Simulation summary

Q: What does r2SCAN give for O1 Zn2 Zr4 (C2/m, monoclinic)?
A: The plasma energy ħω_p (r2SCAN) is 3.64 eV, the r2SCAN square-wire resistivity ρ (w = 8 nm, T = 300 K) is 54.6 μΩ·cm, the Ziman resistivity ρ_e-ph at T = 77 K is 14.38 μΩ·cm, the electron transport lifetime τ_tr at room temperature (Drude model, r2SCAN) is 4.4 fs, the temperature coefficient of the phonon-limited resistivity at room temperature in r2SCAN is 0.360 % per K and the maximum-to-minimum directional resistivity ratio from the r²SCAN functional is 3.25.

Q: What does Boltzmann equation in r²SCAN+U give for orthorhombic samarium chromite (remark: without scattering by spins)?
A: The ratio of maximum to minimum directional lattice thermal conductivity at room temperature from the Boltzmann transport equation with r2SCAN+U is 1.13, the lowest directional κ_L at room temperature (r2SCAN+U, phonon BTE) is 8.63 W/m-K and the r2SCAN+U direction-averaged lattice thermal conductivity κ_L at room temperature is 9.39 W/m-K.

Task: estimate the r2SCAN result for Co2Al (P-3m1).
Answer: bulk elastic modulus 177 GPa

Q: What does HSE06 give for ordered Hg0.5Cd0.5O (C2/m, monoclinic)?
A: The computed minimum direct band gap is 1.96 eV.

Q: What does r2SCAN give for Mn13Fe2 (P-1)?
A: The magnetization M is 0.00 μB per atom.

Task: estimate the HSE06 result for ordered In0.25Ga0.75N (P-43m, cubic).
Answer: computed E_gap 2.14 eV
As measured, In0.25Ga0.75N (alloy, P63mc) has a band gap of 2.55 eV (film, 105 nm, 295 K, optical transmission).

Q: What does HSE06 give for O5 Sb2 Si1 (C2/c, monoclinic)?
A: The magnetization M is 0.00 μB per atom.

Q: What does r2SCAN give for Li2CdSnS4 (Pmn21)?
A: The ε(0) is 7.5.

Task: estimate the r²SCAN+rVV10 result for In2 Te1 (P-3m1, trigonal).
Answer: mean atomic volume 30.1 Å3/atom

Task: estimate the r2SCAN result for H-LaBO3 (P21/m).
Answer: density ρ 5.11 g/cm³, E_hull (compound itself excluded from the hull) 16 meV/atom and cohesion energy 7.03 eV atom⁻¹
Measurements on it find a density of 5.06 g/cm³ (high-temperature monoclinic, directly measured density).

Task: estimate the r2SCAN result for Bi1 O4 Zr1 (P-1, triclinic).
Answer: rigidity modulus 43 GPa and E 114 GPa

Task: estimate the r2SCAN result for As1 Co1 O3 Sc1 Sr2 (P4/nmm, tetragonal).
Answer: density ρ 5.27 g/cm³, E_hull (compound itself excluded from the hull) -22 meV/atom, cohesion energy 5.51 eV atom⁻¹ and DOS at the Fermi level 0.12 per eV per atom

Q: What does strained cells' stresses (r²SCAN) give for As3 Ge2 Mg2 P1 (C2, monoclinic)?
A: The input longitudinal modulus for the AMSET calculation is 103 GPa.

Task: estimate the a fit to the RPA's screening (on r²SCAN's bands) result for BaTi4O9 (Pmmn).
Answer: screening parameter 1.39 Å⁻¹

Task: estimate the r2SCAN result for Th5Ge4S (I4/m).
Answer: bulk elastic modulus 95 GPa

Q: What does r²SCAN+rVV10 give for the (041) facet of Ca1 Ge4 O12 Y2 (Cmme, orthorhombic)?
A: The surface energy is 1.41 J m⁻².

Task: estimate the r²SCANh result for Si3As4 (P-43m).
Answer: computed E_gap 1.10 eV

Task: estimate the r²SCAN+rVV10 result for Sc3BO6 (Pnma).
Answer: density ρ 3.73 g/cm³, E_hull (compound itself excluded from the hull) 35 meV/atom and cohesion energy 7.17 eV atom⁻¹

Task: estimate the r²SCAN+rVV10 result for ScGaO3 (Pna21).
Answer: ε(0) 14.5

Q: What does r2SCAN give for Al1 O1 Zr3 (Pm-3m, cubic)?
A: The mean atomic volume is 17.5 Å3/atom.

Task: estimate the MPB, on r²SCAN with the gap of HSE06 result for O3 Sr1 Zn2 (Cmc21, orthorhombic).
Answer: shortest anomalous-dispersion wavelength λ_min of a waveguide 781 nm

Task: estimate the HSE06, on the structure from r²SCAN result for gadolinium molybdate (C2/c, monoclinic).
Answer: high-frequency dielectric constant (HSE06) 3.88

Task: estimate the r2SCAN result for Mn1 O1 Sb1 Sm1 (P4/nmm, tetragonal).
Answer: mean atomic volume 20.4 Å3/atom

Task: estimate the r²SCAN+rVV10 result for Cs2TeO3 (P321).
Answer: computed minimum direct band gap 3.98 eV